AlW2N (P6_3/mmc) ((11-20)-plane biaxial strain: -3%) was studied in DFT (PBE), where its out-of-plane strain normal to (11-20) equals 3.601 %.
gamma-InSe was studied in PBE+D3, where its G_Hill equals 14.09 GPa, its VRH-averaged elastic modulus E equals 36.02 GPa and its ΔE relative to P63/mmc equals -1.44 meV atom⁻¹.
Within rSCAN, a sheet of Nb3Se4 is found to have an E_vac − E_F of 5.39 eV.
VCu2KSe4 (Ama2) ((100)-plane biaxial strain: -2%) was studied in MACE-MPA-0 (machine-learned potential), where its ΔE vs. the undeformed cell equals 2.974 meV atom⁻¹ and its average in-plane normal stress (+ tensile, − compressive) equals -0.950 GPa.
Within DFT-LDA, In2O3 (C2/m) (remark: doubtful: it includes the strain energy of another functional's geometry) is found to have a ΔE relative to Ia-3 of 77.53 meV atom⁻¹.
Within DFT (PBEsol), MnCdS2 (Cm) is found to have a maximum site-projected spin moment of 4.061 Bohr magnetons.
La3RuAl2O9 (P4/mmm) was studied in MACE-MPA-0 (machine-learned potential), where its bulk modulus B_0 equals 204 GPa.
Within PBE+D3, Al2GaPAs2 (I-4m2) is found to have a harmonic average of the effective mass of holes over crystal directions of 0.216 m_e.
Within rev-vdW-DF2, Sb2Se2Te (R3m) is found to have a theoretical band-gap energy of 0.32 eV.
Within rev-vdW-DF2, ZrNCl (R-3m) (-4.5% (0001) biaxial strain, out-of-plane dimension fixed) is found to have a theoretical band-gap energy of 1.75 eV. Experimentally, unstrained ZrNCl (R-3m) has a band gap of 3.0 eV.
Within PBE+D3(BJ), AgMg2Li (Fm-3m) is found to have an enthalpy of formation of -0.23 eV/atom.
rhombohedral TiCdO3 was studied in PET-MAD-S 1.6 (machine-learned potential), where its volume equals 11.8 A^3/atom. Experimentally, it has a volume of 11.85 Å³/atom (diffraction).
Cu2Sc (I4/mmm) ((001)-plane biaxial strain: +0.8%) was studied in DFT (PBE), where its volume equals 15.5 A^3/atom.
SnCoH3 (Cmcm) (uniaxially strained by -1.5% along [001]) was studied in PBE+D3(BJ), where its DOS near E_F (about ±0.2 eV) equals 0.388 states/eV per atom, its ΔE vs. the undeformed cell equals 0.754 meV atom⁻¹ and its σ_uniaxial (tensile > 0) equals -1.413 GPa.
Within DFT (PBEsol), Ni (Fm-3m) is found to have a bulk modulus B_0 of 231 GPa. In the lab, Ni (Fm-3m) shows a bulk modulus of 183 GPa (fcc, polycrystal).
Al2YScN4 (P2/m) ((010)-plane biaxial strain: -3%) was studied in DFT (PBEsol), where its volume equals 10.1 A^3/atom.
HfTaSi4 (Pmma) was studied in DFT (PBE) (remark: doubtful: it includes the strain energy of another functional's geometry), where its enthalpy of formation equals -0.38 eV/atom.
Ti2CaBaO6 (P4/mmm) was studied in optB86b-vdW, where its average electron effective mass equals 0.58 m_e.
tetragonal AgI (P4/nmm) was studied in GFN1-xTB (tight binding) (remark: doubtful: it relaxed to a cell whose proportions differ from the given one's by over 8%), where its lowest zone-center optical phonon frequency (negative if imaginary) equals -27.84 cm-1.
Sc2BiAlO6 (P-6m2) was studied in SevenNet-l3i5 (machine-learned potential), where its lowest zone-center optical phonon frequency (negative if imaginary) equals -217.2 cm-1.
SnMg2Se3 (Immm) was studied in DFT (PBE), where its average electron effective mass equals 0.31 m_e.
Within DFT (PBEsol), Zr2Rh4AlSb (R-3m) is found to have an enthalpy of formation of -0.83 eV/atom.
Ta3HfC4 (Pm-3m) (at a pressure of 5 GPa) was studied in DFT (r2SCAN), where its volume equals 11.2 A^3/atom.
Within PBE+D3(BJ), AuInAsCl (Pmn21) is found to have an enthalpy of formation of -0.18 eV/atom.
Within DFT (PBE), cubic ZrBaO3 (Pm-3m) (initial space group R3m) is found to have a theoretical band-gap energy of 3.24 eV. Experiment gives it a band gap of 5.3 eV (cubic perovskite).
Within MACE-MPA-0+D3(BJ) (machine-learned potential), GaIn3Se2S2 (R3m) ((0001)-plane biaxial strain: +2%) is found to have a ΔE vs. the undeformed cell of 6.681 meV atom⁻¹ and an average in-plane normal stress (+ tensile, − compressive) of 1.898 GPa.
GaAl2As3 (I-4m2) (-1% uniaxial strain along [001]) was studied in GFN1-xTB (tight binding) (remark: without LO-TO splitting), where its highest phonon wavenumber at q = 0 (without LO–TO splitting) equals 351 cm-1.
CuCeCaO4 (Aem2) ((001)-plane biaxial strain: +0.5%) was studied in DFT-LDA, where its volume equals 12.0 A^3/atom.
PtP2SnSe6 (C2) (uniaxially strained by -0.5% along [001]) was studied in r²SCAN+rVV10, where its average electron effective mass equals 0.55 m_e.
Within DFT-LDA, CuMg3O4 (Pm-3m) ((001)-plane biaxial strain: +1%) is found to have a DOS near E_F (about ±0.2 eV) of 0.172 states/eV per atom.
Within DFT (PBEsol), alpha-CTa2 is found to have a bulk modulus B_0 of 274 GPa.
Within MACE-MPA-0 (machine-learned potential), Ni2PAs (Amm2) is found to have a ΔE relative to the Amm2 ordered structure (39% unlike pairs) of 11.75 meV atom⁻¹.